Computed values

Compound & Symmetry & Case & Theory & Remark & Result & observed \\
\hline
orthorhombic Ge$_{4}$Ni$_{4}$Pd$_{3}$ & Imm2 & antimony-on-germanium substitution (SbGe) (9-fold site), 1 of 12 replaced & v2-sregTM & - & density of states within about 0.4 eV of the Fermi level 0.428 states/eV per atom & - \\
orthorhombic CaMg$_{5}$Pt$_{6}$ & Cmmm & - & PBEsol & - & density of states within about 0.4 eV of the Fermi level 0.240 states/eV per atom; shear modulus (Hill average) 57.14 GPa; Young's modulus (Hill average) 148.8 GPa; Poisson's ratio (Hill average) 0.302; longitudinal speed of sound in a polycrystal 4.190 km/s; transverse speed of sound in a polycrystal 2.232 km/s & - \\
Pt3Se4 & I41/amd & Cu substituting for Pt (6-fold site), 1 in 12 & TM & - & density of states within about 0.4 eV of the Fermi level 0.400 states/eV per atom & - \\
tetragonal AlCaSiZn$_{2}$ & I$\bar{4}$m2 & - & r²SCAN & - & density of states within about 0.4 eV of the Fermi level 0.204 states/eV per atom & - \\
A15 AlMo$_{3}$ & Pm$\bar{3}$n & lead-on-aluminum substitution (PbAl), 1 of 8 replaced & r2SCAN+SOC & - & density of states within about 0.4 eV of the Fermi level 0.452 states/eV per atom & - \\
orthorhombic MoNbS$_{8}$V$_{2}$ & Imm2 & hafnium-on-vanadium substitution ($\mathrm{Hf_{V}}$), 1 of 4 replaced & v2-sregTM & - & density of states within about 0.4 eV of the Fermi level 0.452 states/eV per atom; spin polarisation near the Fermi level 25.33 %; net spin moment of the cell 3.113 μB; largest spin moment on one atom 0.963 μB & - \\
tetragonal Ge$_{2}$Mn$_{2}$Yb & I4/mmm & - & mBEEF & 4f moments left out & density of states within about 0.4 eV of the Fermi level 0.499 states/eV per atom; spin polarisation near the Fermi level -35.65 %; largest spin moment on one atom 2.649 μB & ordered moment = 3.03 μB (for Mn, at 10 K, by neutron diffraction, on a powder) \\
trigonal Te$_{6}$Zr$_{5}$ & P$\bar{3}$m1 & - & vdW-DF3-opt2 & - & density of states within about 0.4 eV of the Fermi level 0.631 states/eV per atom & - \\